Calculated properties

formula  symmetry  system  expt.  theory  remark  result
Mg4SSe3  Pm  -2.4% uniaxial strain along [001]  -  DFT (PBEsol)  -  longest distance from Se to its first shell of neighbours 2.581 Å; mean transverse strain 0.883 %
Mn6InGeC2  P4/mmm  -  -  DFT (PBE)  -  density 7.800 g/cm³; mean distance to the nearest neighbour 2.080 Å; lattice constant a 3.841 Å; lattice constant c 7.808 Å; mean distance from the In site to its 12 nearest neighbours 2.818 Å
hexagonal LiS2Sc  P-6m2  -  -  DFT-LDA  -  volume 20 Å³ per atom
tetragonal LaPd2Sb2  P4/nmm  -  -  DFT (PBE)  -  density of states within about 0.2 eV of the Fermi level 0.400 states/eV per atom
rhombohedral AlAsGa3P3  R3m  -  -  DFT (PBEsol)  -  lattice constant a 3.889 Å; lattice constant c 38.12 Å; density 4.030 g/cm³; mean distance to the nearest neighbour 2.366 Å
monoclinic Ta5W  P2/m  -  -  MACE-MPA-0 (machine-learned potential)  -  formation energy 0.0 eV per atom
monoclinic Br2GeP2Zn2  C2  on the lattice of Zn2GeP2I2  -  DFT (PBE)  -  mean distance to the nearest neighbour 2.361 Å; mean distance from the Br site to its 3 nearest neighbours 2.911 Å
rhombohedral LaO2Rb  R-3m  -  -  DFT (PBEsol)  -  computed smallest direct gap 3.262 eV
cubic Co3Fe5  Im-3m  +3% biaxial strain in the (111) plane  -  DFT (PBEsol)  doubtful  energy relative to the unstrained cell 26.39 meV/atom
h-MgO  -  at 4 GPa  MgO (rocksalt, Fm-3m) at ambient pressure: highest zone-centre phonon 401 cm⁻¹ (powder, IR absorption)  SevenNet-0 (machine-learned potential)  without LO-TO splitting  highest zone-center phonon 528 cm⁻¹
ferroelectric orthorhombic HfO2  -  -2.4% uniaxial strain along [010], other dimensions held  -  DFT (PBEsol)  -  energy relative to the unstrained cell 8.030 meV/atom; uniaxial stress, positive in tension -9.844 GPa
monoclinic Ni5Pd2PtSi8  Pm  -4.5% biaxial strain in the (100) plane  -  DFT (PBEsol)  -  volume 12 Å³ per atom